A (110)-oriented surface of Bi4Li5S9 in No. 139 was studied in r²SCAN+rVV10, where its work function equals 5.29 eV.
Au4BaCs2 in No. 71 was studied in r2SCAN, where its magnetic moment equals 0.00 μB/atom.
Within r2SCAN, GaZrFe2 in No. 225 is found to have a formation energy of -0.09 eV/atom.
Within r²SCAN+rVV10, NiAs-type BiPt is found to have a shear modulus of 33 GPa and a Young's modulus of 92 GPa.
Within LDA, AlNb3C2 in No. 164 is found to have a volume of 12.8 Å³/atom.
Within r²SCAN+rVV10, Sb4AsN35 in No. 1 is found to have a formation energy of 0.59 eV/atom.
Within the study of a defect (r²SCAN, against HSE06's band edges, with one trapped carrier's self-interaction removed), P on the S site (PS) in Be2CdMgS4 in No. 17 is found to have a defect's formation energy in mid-gap, under the growth that favours it of 0.92 eV.
Sb2O3 in No. 56 was studied in G0W0 with spin-orbit coupling, where its computed band gap equals 3.50 eV. Experiment gives it a band gap of 3.32 eV (powder, UV-Vis diffuse reflectance).
Within r2SCAN, Mn4Y3CaSrNaK2O16 in No. 2 is found to have a volume of 12.2 Å³/atom.
Within r2SCAN, Ag2YLu4Na3O10 in No. 166 is found to have a magnetic moment of 0.00 μB/atom.
Within r²SCAN+rVV10, HfCs2SBr4 in No. 123 is found to have a magnetic moment of 0.00 μB/atom.
Within r2SCAN, Rh2NiScB in No. 123 is found to have a magnetic moment of 0.00 μB/atom.